HSEsol predicts that TiFe2AlO6 (P4/mmm) has a calculated band gap of 0.00 eV.
HSE06 predicts that Ba2Mg2Sb2O (I4/mmm) has a calculated band gap of 0.52 eV.
DD-r2SCANH predicts that NaGaO2 (R-3m) (lattice parameters set to AgGaO2 values) has a calculated band gap of 3.67 eV.
r2SCAN gives MnAg3 (P4/mmm) (strained +3.6% in shear between [110] and [001]) a calculated band gap of 0.00 eV.
SG4 predicts that Tl2AsBi (I-42d) (+2.4% equibiaxial strain in (110), other strain components zero) has a calculated band gap of 0.00 eV.
WC gives LiGaMn2O6 (R3) (magnetic ordering: ferromagnetic) a calculated band gap of 0.84 eV.
HSE06 predicts that Fe3Pt2Ni (C2/m) has a calculated band gap of 0.00 eV.
PBEsol gives double perovskite Sr2NiWO6 (I4/m) (-1% strain applied along the [001] axis) a calculated band gap of 0.68 eV. Experimentally, unstrained Sr2NiWO6 (I4/m) has a band gap of 3.17 eV (powder, diffuse reflectance).
PBEsol+DMFT gives Fe2PtMn3Ni2 (R3m) a calculated band gap of 0.00 eV.
vdW-DF-cx gives α-O (C2/m) (P = 3 GPa) a calculated band gap of 0.75 eV.
PBE0 predicts that RbNaGeF6 (P312) has a calculated band gap of 9.17 eV.
LDA gives Ni7Zn3 (C2/m) (spins ferromagnetic) a calculated band gap of 0.00 eV.
AK13 predicts that InGaSSe (P3m1) has a calculated band gap of 1.52 eV.
MS0 gives Pb3CdS4 (P4/mmm) (P4/mmm order) a calculated band gap of 0.30 eV.
evGW0@r2SCAN predicts that Cl (P21/c) has a calculated band gap of 5.10 eV.
r2SCAN predicts that Ag2InF5 (Cmcm) has a calculated band gap of 1.35 eV.
HSE06 gives Ba2PbGeO6 (P4/mmm) a calculated band gap of 0.00 eV.
r2SCAN gives Ni2Cu7 (P-31m) a calculated band gap of 0.00 eV.
HISS gives PdAu2InBi (P3m1) a calculated band gap of 0.00 eV.
HSE06 predicts that BeMnTe2 (I-42d) has a calculated band gap of 2.88 eV.
HSE06 predicts that LiLa2RuO6 (C2/m) (-3.6% (001) biaxial strain) has a calculated band gap of 2.13 eV.
HSE06 gives InZr3Bi5 (P6/mmm) a calculated band gap of 0.00 eV.
PBEsol predicts that Cr5Te4 (I4/m) has a calculated band gap of 0.00 eV.
HISS predicts that WMoRuCo5 (C2) has a calculated band gap of 0.00 eV.
BEEF-vdW predicts that CoGe2 (C2/m) has a calculated band gap of 0.00 eV. Experimentally, CoGe2 (phase not stated) has a band gap of 0 eV (metallic, no gap).
PBEsol+DMFT predicts that YNbSe4 (I41/a) (P = 2 GPa) has a calculated band gap of 0.57 eV.
PBEsol+DMFT predicts that Co4Ni2Pd3 (Immm) has a calculated band gap of 0.00 eV.
HSE06 predicts that LiLuO2 (I41/amd) (+0.75% biaxial strain in the (110) plane) has a calculated band gap of 5.67 eV.
GW (G0W0 from HSE06) predicts that C20H20S2 (P-1) has a calculated band gap of 4.84 eV.
r2SCAN+D3(BJ) gives SbS3 (Cmcm) a calculated band gap of 0.00 eV.
r2SCAN+D3(BJ) gives C2H6Cl5TaSe (Cmc21) a calculated band gap of 2.51 eV.
HSE06 gives La2AlTe (R-3m) a calculated band gap of 0.00 eV.